First-principles data

GeTe$_{2}$ (germanium ditelluride) (space group Fdd2, No. 43) / DFT (PBEsol) / computed minimum direct energy gap: 0.397 eV
ZrKSbO$_{5}$ (space group C2/c, No. 15) / r2SCAN+D3(BJ)-ATM / CBM effective mass: 0.52 m_e
Sn$_{5}$SiC$_{6}$ (space group Cm, No. 8) / HSE06 hybrid DFT / near-Fermi-level density of states (DOS, window half-width ≈ 0.4 eV): 0.051 states/eV per atom / formation energy referenced to the Imm2 phases of SiC and SnC: 61.56 meV/atom
Al$_{2}$NP (space group Pmc2$_{1}$, No. 26), -1% biaxial strain in the (010) plane / PET-OMat-S (machine-learned potential) / volume: 14.8 Å^3/atom
NiRuP (space group F$\bar{4}$3m, No. 216) / LAK / near-Fermi-level density of states (DOS, window half-width ≈ 0.4 eV): 0.512 states/eV per atom
β-oxalic acid, at 2 GPa / MACE-MPA-0+D3(BJ) (machine-learned potential) (remark: doubtful: it relaxed to a cell whose proportions differ from the given one's by over 8%) / volume: 9.6 Å^3/atom [measured: C2H2O4 (P21/c) at ambient pressure: volume 9.77 Å³/atom (264 K, diffraction)]
CuTiZr (space group P4/mmm, No. 123) / r2SCAN-L / computed band gap: 0.00 eV
AgPdY$_{2}$ (space group Fm$\bar{3}$m, No. 225) / PET-OMAD-S (machine-learned potential) / polycrystalline shear modulus in the Voigt-Reuss-Hill approximation: 29.70 GPa / E$_{VRH}$: 79.63 GPa / elastic constant C$_{11}$: 117.1 GPa / elastic constant C$_{12}$: 66.24 GPa / elastic constant C$_{44}$: 32.94 GPa / polycrystalline Poisson's ratio ν (Hill average): 0.341
L1₁-ordered CuPt, +3% biaxial strain in the (11-20) plane / r2SCAN meta-GGA / volume: 14.1 Å^3/atom
AlB$_{4}$N$_{5}$ (space group R3m, No. 160) / DD-PBE0 / computed band gap: 4.63 eV
RuHf$_{2}$ (space group P4/mmm, No. 123), on the lattice of Ta2Ru / GAM / near-Fermi-level density of states (DOS, window half-width ≈ 0.2 eV): 0.785 states/eV per atom
InScN$_{2}$ (space group P3m1, No. 156) / DFT-LDA / volume: 14.3 Å^3/atom